Calculated properties

r2SCAN run on chalcopyrite beryllium silicon nitride [I-42d, #122] finished: volume = 8.3 Å³/atom [experiment: BeSiN2 (Pna21): volume = 8.36 Å³/atom (diffraction)]
PBEsol run on Ruddlesden-Popper Sr2SnO4 [I4/mmm] finished: volume = 14.8 Å³/atom
PET-OMat-S (machine-learned potential) run on Co4Cr3MnGe4 [C2/m, #12] finished: volume = 12.2 Å³/atom
r2SCAN run on CrIr2Rh [Ama2] finished: volume = 13.7 Å³/atom
r2SCAN+D3(BJ) run on In2Ga2AsSb3 [P3m1] finished: volume = 30.0 Å³/atom
PET-OMat-S (machine-learned potential) run on ordered Rb2Al0.5In0.5Ga2 [Imm2, #44] finished: volume = 32.8 Å³/atom
SevenNet-0 (machine-learned potential) run on BaIrPtS5O [P1] finished: volume = 22.3 Å³/atom
r2SCAN+D4 run on ordered In0.5Al0.5S [I4/mcm, #140] finished: volume = 22.4 Å³/atom